Computed values

[mBEEF] Ba2GaVO6 [Fm-3m]: V/N = 12.4 Å^3/atom
[revTPSS] L12 Pt3Pb [No. 221]: V/N = 16.7 Å^3/atom [measured: volume 16.71 Å³/atom (diffraction)]
[r²SCAN+rVV10] HfPtNiSi2 [I-4m2]: E_form = -0.79 eV per atom
[SevenNet-0 (machine-learned potential)] BaRh2GaAs [I4mm], -1% biaxial strain in the (100) plane: V/N = 21.3 Å^3/atom